| crystal | symmetry | case | functional | remark | result | expt. |
|---|---|---|---|---|---|---|
| tetragonal Li$_{3}$La | P4/mmm | - | SCAN | - | DOS within ~0.2 eV of E$_{F}$ 1.432 states/eV per atom; average Fermi velocity 1.814 10⁵ m/s; energy relative to the Fm$\bar{3}$m phase 78.50 meV/atom | - |
| Te-I | - | - | GGA-PBEsol | - | mean atomic volume 32 A^3/atom | volume 33.94 Å³/atom (diffraction) |
| trigonal ordered Sn$_{0.5}$Si$_{0.5}$C | P3m1 | - | RPBE+D3 | - | m$_{h}$* (harmonic average over directions) 0.497 m0 | - |
| In2GaAs3 | Cmc21 | - | DFT-LDA | doubtful: it includes the strain energy of another functional's geometry | formation enthalpy -0.2 eV/atom | - |
| monoclinic ordered In$_{0.5}$Ga$_{0.5}$N | Cm | ε_[100] = -1.6%, uniaxial | PET-OMat-S (machine-learned potential) | - | energy relative to the unstrained structure 2.173 meV/atom; longitudinal stress in uniaxial tension (+) or compression (−) -3.139 GPa | - |
| wurtzite MgTe | - | - | GLLB-SC | - | theoretical bandgap energy 4.5 eV | band gap 3.49 eV (β, wurtzite, direct) |
| In3GaP4 | R3m | +3% uniaxial strain along [0001] | MACE-MPA-0 (machine-learned potential) | - | mean atomic volume 26 A^3/atom | - |
| tetragonal MgScSe$_{2}$I | I$\bar{4}$m2 | - | HSE03 | - | theoretical minimum direct band gap 2.549 eV | - |
| rhombohedral ordered AlP$_{0.2}$Sb$_{0.8}$ | R3m | - | rSCAN | - | m$_{h}$* (harmonic average over directions) 0.216 m0 | - |
| tetragonal ordered W$_{0.5}$Mo$_{0.5}$O$_{3}$ | P4/nmm | external pressure of 5 GPa | PET-MAD-S 1.6 (machine-learned potential) | - | mean atomic volume 14 A^3/atom | - |
| α-MnSO$_{4}$ | - | - | LDA+U | doubtful | average electron effective mass 1.79 m0 | - |
| orthorhombic ordered In$_{0.5}$Ga$_{0.5}$Sb | Pmn2$_{1}$ | - | PBEsol0 | - | theoretical bandgap energy 0.9 eV | In0.5Ga0.5Sb (alloy, F-43m): band gap 0.43 eV |
| NaRb3H4 | Pmmm | +0.5% uniaxial strain along [010] | HSE06@PBE | - | theoretical minimum direct band gap 3.337 eV | - |
| trigonal WZrSSe$_{3}$ | P3m1 | - | GFN1-xTB (tight binding) | doubtful: it relaxed to a cell whose proportions differ from the given one's by over 8% | bulk modulus B$_{0}$ 52 GPa | - |
| Bi2FeAlO6 | P4/mmm | - | GGA-PBE | - | total magnetic moment per atom 0.1 μB per atom | - |
| Ba2H3NO6 | P-62m | +3.6% biaxial strain in the (0001) plane, other dimensions held | GGA-PBEsol | - | average nearest-neighbor distance 1.380 Å; d$_{min}$(Ba–first shell) 2.808 Å; distance from barium to the furthest atom in its first coordination sphere 3.091 Å | - |
| trigonal VMoCl$_{6}$ | P$\bar{3}$1m | same cell size and shape as VMoBr$_{6}$ | HSE | - | highest spin magnetic moment among all atomic sites 2.002 μ_B | - |
| trigonal ordered Al$_{0.75}$Ga$_{0.25}$N | P3m1 | - | GGA-PBE | - | D$_{calc}$ 3.922 g/cc; average nearest-neighbor distance 1.916 Å; lattice parameter along the a axis 3.152 Å; c-axis lattice parameter 10.17 Å; average distance from the Al site to its 4 nearest neighbors 1.913 Å | - |
| orthorhombic ordered Mg$_{0.5}$Zn$_{0.5}$O | Pmn2$_{1}$ | ε_[010] = -1%, uniaxial | revPBE+D3 | - | energy relative to the unstrained structure 0.378 meV/atom; longitudinal stress in uniaxial tension (+) or compression (−) -0.852 GPa | - |
| Hf3ZrO8 | P-42m | -3.6% biaxial strain in the (001) plane | DFT-LDA | - | energy relative to the unstrained structure 57.92 meV/atom; average in-plane stress (tensile positive) -25.21 GPa | - |
| orthorhombic TiSi$_{2}$O$_{6}$ | C222 | external pressure of 12 GPa | GGA-PBE | - | D$_{calc}$ 2.543 g/cc; average nearest-neighbor distance 1.625 Å | - |
| orthorhombic PtCo$_{2}$Ge$_{6}$ | Immm | - | PET-OMat-S (machine-learned potential) | - | formation enthalpy -0.2 eV/atom | - |
| SnO | Pmn21 | at 2 GPa | HSE | - | theoretical minimum direct band gap 2.558 eV | SnO (P4/nmm) at ambient pressure: smallest direct gap 2.5 eV |
| monoclinic ordered In$_{0.25}$Al$_{0.75}$N | Cm | ε_[001] = +1%, uniaxial | GGA-PBEsol | - | average electron effective mass 0.24 m0 | - |
| rock salt InAs | Fm$\bar{3}$m | - | GGA-PBEsol | - | DOS within ~0.2 eV of E$_{F}$ 0.563 states/eV per atom; average Fermi velocity 8.488 10⁵ m/s | - |
| orthorhombic TiVCo$_{2}$Si$_{2}$ | Pmc2$_{1}$ | ε_[001] = +2.4%, uniaxial | GGA-PBE | - | mean atomic volume 13 A^3/atom | - |
| WSiAs | P4/nmm | - | GGA-PBE | - | mean atomic volume 16 A^3/atom | - |
| V2FeNiS2 | Pm | - | GGA-PBE | - | formation enthalpy -0.4 eV/atom | - |
| TaNO | C2/m | +1.6% biaxial strain in the (001) plane | GGA-PBEsol | - | energy relative to the unstrained structure 10.01 meV/atom; average in-plane stress (tensile positive) 7.572 GPa | - |
| LaH2F | P6/mmm | +0.8% uniaxial strain along [11-20] | GGA-PBEsol | - | lowest zone-centre optic mode frequency (negative when imaginary) 46.32 cm-1 | - |
| orthorhombic Cu$_{5}$NiSn$_{2}$ | Pmm2 | ε_[001] = +1.2%, uniaxial | r²SCAN | - | lattice parameter along the a axis 4.276 Å; unit-cell edge length b 5.319 Å; c-axis lattice parameter 4.858 Å; D$_{calc}$ 9.227 g/cc; average nearest-neighbor distance 2.598 Å; d$_{min}$(Cu–first shell) 2.559 Å | - |
| trigonal TaNF | P3m1 | - | rev-vdW-DF2 | - | mean atomic volume 13 A^3/atom | - |